Computed values

* Ni4PtCo3 in P4/mmm, No. 123: MACE-MPA-0 (machine-learned potential) Hill-averaged shear modulus G_H 106.9 GPa, Hill Young's modulus E_H 276.6 GPa, elastic stiffness c11 396.8 GPa, elastic stiffness c12 105.8 GPa, elastic stiffness c13 173.6 GPa, elastic stiffness c33 312.8 GPa
* C2H2N2O in Pnma, No. 62, at 2 gigapascals: GW (G0W0@HSE06) calculated band gap E_g 7.4 eV
* PdZrSc2 in P4/mmm, No. 123: DFT (PBEsol) formation energy from the elements -0.4 eV/atom
* SiO2 (silica) in I4_1/amd, No. 141, I41/amd symmetry prior to optimization: MACE-MPA-0+D3(BJ) (machine-learned potential) mean atomic volume 20 Å3/atom; vs expt.: SiO2 (P3221): volume 12.56 Å³/atom (298 K, diffraction)
* Ga4SbAs3 in Pm: DFT (PBEsol) mean atomic volume 24 Å3/atom
* ordered Sc3Cu2Al0.5In0.5 in Cmmm, No. 65: DFT (PBEsol) (remark: doubtful: it relaxed to a cell whose proportions differ from the given one's by over 8%) density of states N(E) averaged over approximately E_F ± 0.4 eV 0.818 states/eV per atom, ΔE relative to the I4/mmm configuration -1.311 meV per atom
* LaCO in C2/m, No. 12: r2SCAN meta-GGA mean atomic volume 17 Å3/atom
* CuOsC5N6O in I4mm, No. 107: DFT (PBEsol) energy at which optical absorption first reaches 10 per micrometre 2.936 eV, power reflection coefficient at 589 nm 11.98 %, real refractive index (589 nm) 2.057, extinction coefficient k at 589 nm 0.051, real refractive index (193 nm) 1.310, extinction coefficient k at 193 nm 0.768